Calculated properties

| crystal | method | cell volume per atom [A^3/atom] | measured |
|---|---|---|---|
| zinc-blende ScN | PBEsol | 14.2 | ScN (Fm-3m): volume = 11.46 Å³/atom (diffraction) |